Simulation summary

Compound & Symmetry & System & Method & Result & measured \\
\hline
AcS & Fm$\bar{3}$m & - & r2SCAN+rVV10 & volume 28.0 Å³/atom & - \\
BaSrCa$_2$F$_8$ & I4/mmm & - & hybrid DFT (HSE06) & calculated band gap 8.60 eV & - \\
MoO(SO4) & P4/n & - & hybrid DFT (HSE06) & calculated band gap 1.82 eV & - \\
Li$_2$MgV$_4$B$_{10}$F$_2$ & R$\bar{3}$m & - & DFT (r2SCAN) & net magnetic moment 0.00 μB/atom & - \\
LiSr$_2$AlSb$_2$Se & P2/m & - & DFT (r2SCAN) & bulk modulus 41 GPa & - \\
Rb$_3$BO$_4$ & P2$_1$/c & - & hybrid DFT (HSE06) & calculated least direct gap 4.41 eV; calculated band gap with spin-orbit coupling 4.37 eV; density 3.55 g/cm³; energy above competing phases 60 meV/atom & - \\
K$_5$LaBi$_4$Te$_{10}$ & I4$_1$/a & - & r2SCAN+rVV10 & net magnetic moment 0.00 μB/atom & - \\
Rb$_4$TiO$_4$ & P$\bar{1}$ & - & r2SCANh & electronic permittivity 2.73; lowest optical vibration at Γ 42 cm⁻¹; highest vibration at Γ, with the longitudinal shift 749 cm⁻¹ & - \\
Sm$_2$MnAlO$_6$ & P2$_1$/c & (11$\bar{2}$) slab, on: anion & r2SCAN+U & adsorption energy of H on an anion -0.68 eV & - \\
Y$_7$Cu$_3$Te$_{12}$ & P1 & - & hybrid DFT (HSE06) & calculated band gap 1.00 eV & - \\
Nb$_3$N & Pnma & - & DFT (r2SCAN) & shear modulus 99 GPa; Young's modulus 256 GPa & - \\
wolframite-type MgWO$_4$ & P2/c & - & hybrid DFT (HSE06) & calculated least direct gap 4.94 eV & optical gap = 4.17 eV (at an unstated temperature, by ultraviolet–visible spectroscopy, on a sample made by solid-state reaction) \\
Zr2GeSeS4 & P21/m & - & DFT (r2SCAN) & density 3.74 g/cm³; energy above competing phases 18 meV/atom; cohesive energy 5.07 eV/atom & - \\
La$_3$SbTe$_3$ & P2$_1$3 & neutral tellurium vacancy & r2SCAN+rVV10 & change of the net moment by a vacancy 0.31 μB & - \\
Ta$_2$Te$_2$O$_{11}$ & C2/c & - & hybrid DFT (HSE06) & formation energy -1.78 eV/atom & - \\
NiRe$_2$O$_8$ & P$\bar{3}$m1 & - & r2SCAN+U & volume 16.0 Å³/atom & - \\
Ba2Cu & R3m & - & vdW-DF-cx & barrier to sliding 1.29 meV/Å²; barrier to sliding, at the harder gap if there are two 1.29 meV/Å² & - \\
LiMgPtAl & F$\bar{4}$3m & - & DFT (r2SCAN) & net magnetic moment 0.00 μB/atom & - \\
LaI$_2$Cl & Cmcm & compare: mixture & DFT (LDA) & volume in LDA 40.00 Å³ per atom; formation energy in LDA -1.911 eV per atom & - \\
Ni2IrGa3 & P-3m1 & (10-10) surface, no spin & DFT (r2SCAN) & work function 4.53 eV & - \\
MnNi$_{12}$Ge$_2$Si$_{10}$ & Pmmm & - & DFT (r2SCAN) & net magnetic moment 0.00 μB/atom & - \\
Tm$_3$GaO$_6$ & Cmc2$_1$ & - & DFT (r2SCAN) & volume 12.6 Å³/atom & - \\
MnHAsO$_3$ & P$\bar{3}$1m & - & r2SCAN+U+rVV10 & density 3.42 g/cm³; energy above competing phases 9 meV/atom & - \\
Fe6Co6Si5Te3 & P-6 & - & DFT (r2SCAN) & shear modulus 43 GPa; Young's modulus 112 GPa & - \\